Simulation summary

neodymium tritelluride (NdTe3) [Cmcm] by r²SCAN+D3(BJ) → mean atomic volume 31.0 Å3/atom [observed: NdTe3 (Ama2): volume 30.64 Å³/atom (diffraction)]
CaMgAgGa [F-43m], Au substitutional on Ag, on 1 of 8 sublattice sites by r²SCAN → average DOS within approximately ±0.4 eV of the Fermi level 0.412 states/eV per atom